Computed values

crystal & symmetry & case & theory & remark & result & experiment \\
\hline
Ta$_4$Li$_2$O$_{11}$ & No. 167 & - & r2SCAN & - & electron effective mass m* 1.25 m_0 & - \\
Co$_3$Mn & No. 123 & ε$_{biax}$ = +1% in the (001) plane & PBEsol & - & ε$_⊥$ (normal to the (001) plane) -1.251 % & - \\
antifluorite lithium selenide & - & - & SevenNet-l3i5 (machine-learned potential) & - & average volume per atom 18.6 A^3/atom & volume 18.05 Å³/atom (diffraction) \\
Bi$_4$Mg$_4$YbSr & No. 12 & - & PBEsol & doubtful & heat of formation -0.60 eV/atom & - \\
Si$_7$Ge$_4$Sn$_3$ & No. 8 & ε$_{biax}$ = +3.6% in the (010) plane, all other strains zero & PBE & - & avg. NN distance r$_{NN}$ 2.508 angstrom; minimum first-shell distance around Sn 2.617 angstrom; distance from tin to the furthest atom in its first coordination sphere 2.891 angstrom & - \\
ordered SnS$_{1.5}$Se$_{0.5}$ & - & two-dimensional crystal & PBE & - & calculated band gap E$_g$ 1.11 eV & - \\
calcite-type zinc carbonate & - & ε$_{biax}$ = +2.25% in the (0001) plane & PBE & - & hole effective mass (harmonic mean over directions) 1.687 m_0 & - \\
Al$_3$CuNiCo & No. 63 & under an applied pressure of 9 GPa & PBEsol & - & electronic DOS in a window of about ±0.4 eV centered on the Fermi energy 0.461 states/eV per atom & - \\
Al$_3$Hf$_4$C$_6$ & No. 194 & - & MACE-MPA-0 (machine-learned potential) & - & polycrystalline shear modulus in the Voigt-Reuss-Hill approximation 152.7 GPa; Young's modulus (Voigt–Reuss–Hill average) 376.9 GPa; stiffness matrix element C11 474.9 GPa; stiffness matrix element C12 156.6 GPa; stiffness matrix element C13 127.3 GPa; stiffness matrix element C33 373.3 GPa & - \\
t-tellurium & - & ε$_{biax}$ = +3% in the (0001) plane, all other strains zero & PBEsol+D3 & without LO-TO splitting & highest-frequency Γ mode without LO–TO splitting 125 cm-1 & unstrained Te (P3221): highest zone-centre phonon 142 cm⁻¹ (Raman) \\
Sn$_2$In$_2$CuAg$_3$ & No. 6 & ε$_{biax}$ = +0.8% in the (100) plane & PET-OMat-S (machine-learned potential) & - & ΔE vs. the undeformed cell 0.257 meV/atom; average in-plane stress (tensile positive) 0.239 GPa & - \\
GeBi$_2$Te$_4$ & No. 166 & - & HSE06 & - & calculated band gap E$_g$ 0.86 eV & band gap 0.2 eV (0 K) \\